First-principles data

compound	space group	case	method	remark	result	measured
Li₂Se₃Si	#44	lattice parameters set to Li₂GeSe₃ values	SG4	-	calculated VBM–CBM gap 0.81 eV	-
ScPb	P21/m	-	HSE06	-	N(E) within ~0.4 eV of EF 0.485 states/eV per atom	-
2H-MoTe₂	#194	sheared by +3% between the [11̄00] and [0001] axes	evGW0@PBEsol	-	calculated smallest direct gap 1.397 eV	unstrained MoTe2 (P63/mmc): smallest direct gap = 1.06 eV (spectroscopic ellipsometry)
AgRbSe	#129	lattice parameters set to RbNaSe values	AM05	-	calculated VBM–CBM gap 0.58 eV	-
BeHg₂MgTe₄	#82	-	PBEsol	-	K0 44 GPa	-
AlGaN₄Sc₂	#123	under an applied pressure of 7.5 GPa	PBEsol	-	atomic volume 9.8 A^3/atom	-
NbS2	R3m	on the lattice of NbSe2	HSE06+D3(BJ)	-	lowest optical-branch frequency at the BZ center (negative for an imaginary mode) 215.6 cm-1	-
S₂Sb	#12	biaxially strained by -0.5% in the (001) plane	DD-r²SCANH	-	calculated VBM–CBM gap 1.28 eV	-
BMg₃N₃	#123	biaxially strained by +1.5% in the (001) plane	LDA	-	elastic strain energy 4.402 meV atom⁻¹; mean in-plane normal stress in the tension-positive convention 4.044 GPa	-
Ga₂SSe₂	#44	biaxially strained by +2% in the (001) plane	PET-OMat-S (machine-learned potential)	-	atomic volume 26.0 A^3/atom	-
Pt₃S₃Se₂Te	#8	-	r²SCAN+D3(BJ)	-	lowest optical-branch frequency at the BZ center (negative for an imaginary mode) 73.77 cm-1	-
CaLi₂Zn₂	#139	-	r2SCAN	-	atomic volume 20.2 A^3/atom	-
Cu₃Ti	#221	-	RPA@PBEsol	doubtful: it includes the strain energy of another functional's geometry	enthalpy of formation 0.11 eV atom⁻¹	-
PtSbTe	#31	-	PBEsol	-	enthalpy of formation -0.39 eV atom⁻¹	-
Mg₂N₂Sr	#164	+1.5% strain applied along the [11̄00] axis	OFR2	-	atomic volume 14.3 A^3/atom	-
Ba₃In₂O₆	#139	-1% strain applied along the [110] axis	r2SCAN	without LO-TO splitting	highest phonon wavenumber at q = 0 (without LO–TO splitting) 565 cm-1	-
Sc2SnGeO7	Cm	-	PBEsol	-	static relative permittivity 14.4	-
N₃NbZr₂	#164	-	PET-OMat-S (machine-learned potential)	-	atomic volume 11.7 A^3/atom	-
MgSrZn₄	#191	-	HSE06	-	lowest optical-branch frequency at the BZ center (negative for an imaginary mode) 72.89 cm-1	-
MgO₆Sn₂Zn	#146	-	r²SCAN+rVV10	-	enthalpy of formation -2.09 eV atom⁻¹	-
CdGa₂Zr	#123	under an applied pressure of 1.5 GPa	LDA	-	calculated VBM–CBM gap 0.00 eV	-
AsCuO₄	#82	-	LAK	-	directionally averaged hole effective mass (harmonic mean) 2.461 m_0	-
Au₂CuSbSe₄	#121	under an applied pressure of 2 GPa	PBEsol	-	lowest optical-branch frequency at the BZ center (negative for an imaginary mode) 17.92 cm-1	-
Mg3CuS3Se	Cm	-	PBEsol	-	lowest optical-branch frequency at the BZ center (negative for an imaginary mode) 57.02 cm-1	-